Computed values

## hexagonal WMo3Te8 in No. 187
optB88-vdW results
computed band gap: 0.71 eV

## trigonal CoPd in No. 156
PBE results
lattice constant a: 2.691 Å
lattice constant c: 12.81 Å
density: 10.26 g/cm³
mean distance to the nearest neighbour: 2.560 Å
shortest distance from Co to its first shell of neighbours: 2.427 Å
longest distance from Co to its first shell of neighbours: 2.691 Å

## rhombohedral CdSiN2 in No. 160
PBEsol results
lattice constant a: 3.133 Å
lattice constant c: 17.13 Å
density: 5.766 g/cm³
mean distance to the nearest neighbour: 1.833 Å

## TiWCN in P3m1, -3% uniaxial strain along [0001]
PBEsol results
density of states within about 0.2 eV of the Fermi level: 0.526 states/eV per atom
mean Fermi velocity: 2.438 10⁵ m/s
largest spin moment on one atom: 0.000 μB
energy relative to the unstrained cell: 22.48 meV/atom
uniaxial stress, positive in tension: -24.51 GPa

## CdSiSb2 in R3m, on the lattice of PbSiSb2
LDA results
density of states within about 0.2 eV of the Fermi level: 0.689 states/eV per atom
mean Fermi velocity: 4.416 10⁵ m/s

## trigonal WTiS3Se in No. 156, under an applied pressure of 4.5 GPa
rev-vdW-DF2 results
change in volume: -7.429 %

## rhombohedral AgZn in No. 166
rSCAN results
remark: doubtful: it includes the strain energy of another functional's geometry
energy of formation: -0.01 eV per atom
experimental value: AgZn (Pm-3m): formation enthalpy = -13 kJ/mol

## orthorhombic VMnB3 in No. 63
PBE results
energy of formation: -0.66 eV per atom

## PbSiCSn in P3m1
PET-MAD-S 1.6 (machine-learned potential) results
bulk modulus: 60 GPa

## Zn4SSe2Te in I-4
GLLB-SC results
hole mass (harmonic mean over directions): 0.279 m_e

## monoclinic GaAlS3 in No. 9, under biaxial strain of +1.5% in the (001) plane, other dimensions fixed
r2SCAN results
hole mass (harmonic mean over directions): 1.517 m_e
energy relative to the unstrained cell: 1.957 meV/atom
mean in-plane stress, positive in tension: 1.060 GPa

## monoclinic Na2H2OS in No. 6
PBE results
energy of formation: -0.97 eV per atom

## BiSb3S3Te3, atomically thin sheet, both in-plane lattice constants changed by +1.5%
PBE results
remark: doubtful
ionization potential: 5.08 eV

## CaCl2-type vanadium dioxide
SCAN results
remark: doubtful: it includes the strain energy of another functional's geometry
energy relative to the C2/m structure: 2.07 meV/atom

## cubic Zn3MnO4 in No. 221
PBEsol results
remark: doubtful
density of states within about 0.4 eV of the Fermi level: 0.090 states/eV per atom

## defect chalcopyrite CdGa2S4 in I-4
PBEsol results
static permittivity: 9.4
experimental value: static permittivity = 9.6 (along c, 300 K)